DFT results

| Crystal | Space group | Case | Theory | Mean atomic volume [Å3/atom] | measured |
|---|---|---|---|---|---|
| orthorhombic Au2HgGeS4 | Pmn2_1 | - | HSE06 | 24.4 | - |
| Zr2Nb2CN | P3m1 | - | r2SCAN | 15.2 | - |
| tetragonal Pt2Li3 | I4/mmm | - | OFR2 | 14.3 | - |
| cubic NbPt2 | Fd-3m | - | r2SCAN-L | 16.8 | NbPt2 (Immm): volume = 15.60 Å³/atom (diffraction) |
| rhombohedral bismuth ferrite | R3c | biaxially strained by -1% in the (11-20) plane | PBEsol | 12.0 | unstrained BiFeO3 (R3c): volume = 12.40 Å³/atom (10 K, diffraction) |
| monoclinic Ni2Fe2Co2Pd | Cm | R3m site ordering, fraction of unlike pairs = 0% | MACE-MPA-0 (machine-learned potential) | 12.1 | - |
| rhombohedral Po2As2Se | R-3m | - | r2SCAN+D3(BJ) | 27.6 | - |
| PbMg4Se2Te3 | I-4m2 | - | PBEsol | 32.4 | - |